First-principles data

At the r2SCAN level, hexagonal Ni$_3$In ([0001] axis strained uniaxially by -2.4%) shows a lattice constant a of 5.329 Å, a lattice constant c of 4.084 Å, a density of 9.619 g/cm³, a mean distance to the nearest neighbour of 2.516 Å, a shortest distance from Ni to its first shell of neighbours of 2.480 Å and a longest distance from Ni to its first shell of neighbours of 2.848 Å. In the lab, unstrained Ni3In (Ni3Sn type, P63/mmc) shows a = 5.32 Å.

According to r2SCAN, Ag$_4$Sn$_3$Se$_8$ (No. 166) has a lattice constant a of 7.954 Å, a lattice constant c of 20.51 Å, a density of 6.293 g/cm³, a mean distance to the nearest neighbour of 2.678 Å, a shortest distance from Sn to its first shell of neighbours of 2.733 Å and a longest distance from Sn to its first shell of neighbours of 2.770 Å.

According to HSE06+D3, S (Cmcm) (at 4.5 GPa) has a lattice constant a of 8.964 Å, a lattice constant b of 4.829 Å, a lattice constant c of 3.726 Å, a density of 2.640 g/cm³, a mean distance to the nearest neighbour of 1.854 Å and a shortest distance from S to its first shell of neighbours of 1.854 Å. In the lab, S (α, orthorhombic, Fddd) at ambient pressure shows a density of 2.09 g/cm³ (298 K).

According to HSE06, Li2Ba2AsBi (P-6m2) has a lattice constant a of 4.803 Å, a lattice constant c of 9.047 Å, a density of 5.259 g/cm³ and a mean distance to the nearest neighbour of 3.018 Å.

At the r2SCAN level, Sr$_2$LaFe$_3$O$_9$ (No. 164) shows a lattice constant a of 5.449 Å, a lattice constant c of 6.668 Å, a density of 6.059 g/cm³ and a mean distance to the nearest neighbour of 2.080 Å.

According to r2SCAN+D3(BJ), Hf3Zr3S2Se10 (Cm) has a lattice constant a of 13.91 Å, a lattice constant b of 11.23 Å, a lattice constant c of 6.486 Å, a density of 6.163 g/cm³, a mean distance to the nearest neighbour of 2.610 Å and a β of the conventional cell of 117.8 °.

At the r2SCAN level, La$_3$B$_2$C$_2$N$_2$ (No. 12) ((100)-plane biaxial strain: +1%) shows a lattice constant a of 13.02 Å, a lattice constant b of 3.844 Å, a lattice constant c of 6.746 Å, a density of 5.607 g/cm³, a mean distance to the nearest neighbour of 1.802 Å and a shortest distance from La to its first shell of neighbours of 2.575 Å.

At the HSE06+D3 level, SiH$_4$ (No. 217) (remark: doubtful: two programs disagree under rVV10) shows a lattice constant a of 5.201 Å.

At the HSE06 level, tetragonal UNa$_{2}$F$_{8}$ (I4/mmm) shows a lattice constant a of 5.607 Å, a lattice constant c of 10.49 Å, a density of 4.390 g/cm³ and a mean distance to the nearest neighbour of 2.165 Å. When it is measured, a = 5.27, c = 11.2 Å (single crystal, X-ray diffraction).

According to r2SCAN, SrZn$_3$Ga (No. 107) has a lattice constant a of 4.350 Å, a lattice constant c of 10.61 Å, a density of 5.848 g/cm³, a mean distance to the nearest neighbour of 2.719 Å, a shortest distance from Ga to its first shell of neighbours of 2.565 Å and a longest distance from Ga to its first shell of neighbours of 2.569 Å.

According to rVV10, C$_{30}$H$_{15}$IN$_9$ (No. 1) (under 1 GPa pressure) has a lattice constant a of 6.790 Å, a lattice constant b of 7.330 Å, a lattice constant c of 13.49 Å, a density of 1.715 g/cm³, a mean distance to the nearest neighbour of 1.188 Å and a shortest distance from I to its first shell of neighbours of 2.107 Å. Experimentally, C30H15IN9 (P1) has a = 7.168, b = 7.629, c = 13.68 Å (single crystal, 293 K, single-crystal X-ray diffraction, on the paper's own axes).

At the HSE06 level, PtN2 (Pa-3) (-1% biaxial strain in the (111) plane) shows a lattice constant a of 4.765 Å, a density of 13.70 g/cm³, a mean distance to the nearest neighbour of 1.626 Å, a shortest distance from N to its first shell of neighbours of 1.412 Å, a longest distance from N to its first shell of neighbours of 1.415 Å and a strain normal to the (111) plane of 0.862 %. Experiment gives unstrained PtN2 (Pa-3) a = 4.804 Å (synchrotron X-ray diffraction).